First-principles data

Task: estimate the r2SCAN result for BaBiO2I (Cmcm).
Answer: Debye mean of the sound speeds 1.87 km/s, highest sound speed in any direction 4.08 km/s, lowest sound speed in any direction 1.43 km/s, acoustic impedance of a polycrystal 20.4 MRayl and least lattice thermal conductivity at 300 K by Cahill's model 0.41 W/(m K)

Q: What does rev-vdW-DF2 give for HgPSeS₂ (#2)?
A: The volume is 25 Å³/atom.

Q: What does HSE06 give for TeO2 (Fdd2)?
A: The theoretical least direct gap is 5.18 eV.
In experiments on TeO2 (alpha-TeO2 (paratellurite), P41212), the smallest direct gap is 3.79 eV (powder, diffuse reflectance spectroscopy).

Task: estimate the r2SCAN result for BeKB₃N₄ (#26).
Answer: free path beyond which half of the heat is carried at 300 K by the Boltzmann equation in r2SCAN 20.9 nm, mean lattice thermal conductivity with one isotope of each element at 300 K by the Boltzmann equation in r2SCAN 23.89 W/(m K) and share of the heat-carrying phonons' scattering that is by four-phonon collisions at 300 K by the Boltzmann equation in r2SCAN 9 %

Task: estimate the r2SCAN result for 1T-Sc₂CCl₂ (temperature: 600, doping: 21).
Answer: conductivity mass with 10²¹ electrons per cm³ at 600 K 0.74 mₑ, complexity factor with 10²¹ electrons per cm³ at 600 K 3.9, peak power factor with electrons at 600 K for 10 fs along the best axis 68.8 μW/(cm K²), conductivity mass with 10²¹ holes per cm³ at 600 K 2.35 mₑ, complexity factor with 10²¹ holes per cm³ at 600 K 1.7 and peak power factor with holes at 600 K for 10 fs along the best axis 45.4 μW/(cm K²)

Task: estimate the HSE06 result for CaNaAs (#129).
Answer: theoretical band gap 1.6 eV

Q: What does r2SCAN with independent particles and HSE06's gap, at 589 nm give for SnTiOF₄ (#75)?
A: The birefringence at 589 nm, if that lies below the direct gap is 0.225 and the refractive index at 589 nm, if that lies below the direct gap is 1.80.

Task: estimate the r2SCAN result for NbTiSbO₆ (#5).
Answer: density 5.37 g/cm³, energy above competing phases 10 meV/atom and cohesive energy 6.04 eV/atom

Q: What does r2SCAN give for cubic Laves phase Ir₂Th?
A: The formation energy is -0.9 eV/atom.
Measurements on it find a formation enthalpy of -0.8084 eV/atom (high-temperature direct synthesis calorimetry).

Task: estimate the an optimally tuned hybrid with spin-orbit coupling result for PdK₂Br₃F (#38).
Answer: theoretical band gap 4.2 eV

Q: What does r2SCAN+rVV10 give for elpasolite Cs2NaScF6 (Fm-3m)?
A: The volume is 17 Å³/atom.

Q: What does r2SCAN+rVV10 give for Li₁₄P₂O₃N₆ (#147)?
A: The net magnetic moment is 0.0 μB/atom.

Task: estimate the r2SCAN result for zinc silicate phase II.
Answer: formation energy -2.2 eV/atom
When Zn2SiO4 (R-3) is measured, the formation enthalpy is -1636.7 kJ/mol, or -2.4233 eV/atom (298 K).

Task: estimate the r2SCAN result for Al₄La (#139).
Answer: density 3.87 g/cm³, energy above competing phases 5 meV/atom, cohesive energy 4.04 eV/atom and states at Fermi level 0.50 per eV per atom
Experimentally, it has a density of 4.08 g/cm³ (tetragonal, X-ray density).

Task: estimate the r2SCAN result for ordered Ba₀.₂₅Sr₀.₇₅Cu₂O₄ (#65).
Answer: formation energy -1.4 eV/atom

Task: estimate the isotropic Eliashberg theory in PBEsol result for HgCuSe₂ (#115).
Answer: superconducting temperature by isotropic Eliashberg theory 0.9 K

Task: estimate the r2SCAN+rVV10, for the best-conducting or the mean polarisation result for Zn₂F₅ (#71).
Answer: energy of the lowest plasmon for the best-conducting or the mean polarisation 2.32 eV

Task: estimate the r2SCAN+rVV10, from the Fermi surface result for Na₃Br (#129).
Answer: mean plasma frequency 3.53 eV

Q: What does r2SCAN give for zinc-blende Ge₀.₅Si₀.₅?
A: The electronic permittivity is 12.87.

Q: What does r2SCAN give for K₂Na₃C₂N₇ (#12) (remark: without LO-TO splitting)?
A: The highest zone-center phonon frequency is 2163 cm-1.

Task: estimate the r2SCAN result for Nd₂WO₆ (neodymium oxytungstate) (#19) (remark: 4f moments left out).
Answer: net magnetic moment 0.0 μB/atom

Task: estimate the r2SCAN result for CuBe (Pm-3m).
Answer: volume 10 Å³/atom
In the lab, CuBe (Pm-3m) shows a volume of 9.82 Å³/atom (diffraction).

Q: What does HSE06+D3 give for LuBaLiS₃ (#63)?
A: The formation energy is -2.3 eV/atom.

Task: estimate the HSE06 result for Na₄CO₄ (#121).
Answer: theoretical least direct gap 4.87 eV, density 2.67 g/cm³ and energy above competing phases 257 meV/atom

Q: What does r2SCAN+rVV10 give for ZrTeS₂ (#11)?
A: The lowest optical vibration at Γ is 54 cm⁻¹ and the highest vibration at Γ, with the longitudinal shift is 365 cm⁻¹.

Task: estimate the r2SCAN result for Cu₂MgCaAs₂ (#58).
Answer: formation energy -0.6 eV/atom

Task: estimate the r2SCAN, at 0 K, by one route result for GeF₃ (#4).
Answer: spontaneous polarisation 20.6 μC/cm²

Q: What does linear response in PBEsol give for HfN (hafnium nitride) (#194)?
A: The electron-phonon coupling λ is 0.35.

Q: What does r2SCAN give for NbS₂ICl (#2)?
A: The electronic permittivity is 5.72.

Q: What does evGW0 from r2SCAN give for NaGaO₂ (sodium gallate) (#122)?
A: The least direct gap by evGW0 is 5.98 eV.

Q: What does HSE06 give for TbK₃F₆ (#146) (remark: 4f levels left out)?
A: The theoretical least direct gap is 8.53 eV.

Task: estimate the r2SCAN result for kesterite CZTS.
Answer: volume 20 Å³/atom
When it is measured, the volume is 20.02 Å³/atom (293 K, diffraction).